DFT results

[SevenNet-0 (machine-learned potential)] Al1 Co2 Nb1 [#123]: volume = 13.1 Å³ per atom
[GGA-PBEsol] Se1 Zn1, ε_biax = +2% in the (001) plane: volume = 22.6 Å³ per atom; vs measured: unstrained Se1 Zn1 (F-43m): volume 22.55 Å³/atom (diffraction)
[GGA-PBEsol] galena (PbS) [#225]: volume = 25.7 Å³ per atom; vs measured: volume 25.86 Å³/atom (120 K, diffraction)
[PET-OMat-S+D3(BJ) (machine-learned potential)] N2 Na1 Ta1 [#166]: volume = 11.8 Å³ per atom
[PET-OMAD-S (machine-learned potential)] CuAgIn2Te4 [I-4]: volume = 31.4 Å³ per atom
[DFT-LDA] L12 TaRh3: volume = 14.0 Å³ per atom; vs measured: volume 14.38 Å³/atom (diffraction)
[GGA-PBE] AlB2-type ScB2, ε_biax = -0.8% in the (10-10) plane: volume = 9.9 Å³ per atom; vs measured: unstrained ScB2 (P6/mmm): volume 10.08 Å³/atom (diffraction)
[AM05] Ge1 Si3 [#156], ε_biax = +0.8% in the (0001) plane: volume = 21.0 Å³ per atom